Calculated properties

| Formula | Symmetry | lab value | Theory | Result |
|---|---|---|---|---|
| Sc2Ni9Sn | P4/mmm, #123 | - | DFT-r2SCAN | per-atom electron population of the occupied Sc(3d) states 2.1; centroid of the occupied Sc 3d PDOS (E_F = 0) -2.52 eV; per-atom electron population of the occupied Ni(3d) states 8.9; centroid of the occupied Ni 3d PDOS (E_F = 0) -1.83 eV; per-atom electron population of the occupied Sn(5s) states 1.5; centroid of the occupied Sn 5s PDOS (E_F = 0) -8.55 eV |
| Hf4AuC2N | R-3m, #166 | - | DFT-r2SCAN | ε_2 at 3 eV excluding the intraband (Drude) term 8.6; ε_2 at 5 eV excluding the intraband (Drude) term 7.8 |
| Ba3Mg4Pd4 | Immm, #71 | - | DFT-r2SCAN | enthalpy of formation -0.50 eV/atom |
| Ag2MnAsS4 | I-4, #82 | - | DFT-r2SCAN | closest As–S contact distance 2.35 Å; closest Mn–S contact distance 2.36 Å; closest Ag–S contact distance 2.54 Å |
| TbNiSi2 | Cmcm, #63 | volume = 16.24 Å³/atom (diffraction) | DFT-r2SCAN | volume per atom 16.2 Å³/atom |
| La2CoPtC | P4/mmm, #123 | - | DFT-r2SCAN | DOS at E_F 0.45 per eV per atom |
| Ca4Cu | C2/m, #12 | - | DFT-r2SCAN | principal component of the electric field gradient at the copper site 1.94 ×10²¹ V/m²; Cu quadrupolar asymmetry parameter η_Q 0.97; Cu NQCC (absolute value) 10.3 MHz; frequency of the uppermost Cu NQR line 5.90 MHz |
| IrCu4Zn4 | I4/mmm, #139 | - | DFT-r2SCAN | ⟨V_Bader⟩(Ir) 18.9 Å3; ⟨V_Bader⟩(Cu) 12.2 Å3; ⟨V_Bader⟩(Zn) 11.6 Å3 |
| lead titanium oxide (PbTiO3) | P21/m, #11 | - | r2SCAN+rVV10 | DOS effective mass m*_DOS (holes) 2.2 m₀; effective density of states in the valence band at 300 K 8e+19 cm^-3; energy separation ΔE to the next valence band 0.00 eV |
| Pd2ZnAl3 | P4/mmm | - | DFT-r2SCAN | N_4d(E_F) of Pd in states/(eV·Pd atom) 0.11; N_3d(E_F) of Zn in states/(eV·Zn atom) 0.006; N_3p(E_F) of Al in states/(eV·Al atom) 0.17 |
| Fr2CuAsI6 | Fm-3m, #225 | - | r2SCAN+rVV10 | density of states at the Fermi energy including spin-orbit interaction 0.04 per eV per atom |
| Tl2HgPuS4 | P2/m, #10 | - | r2SCAN+rVV10 | closest Pu–S contact distance 2.70 Å; closest Hg–S contact distance 2.72 Å; closest Tl–S contact distance 3.08 Å |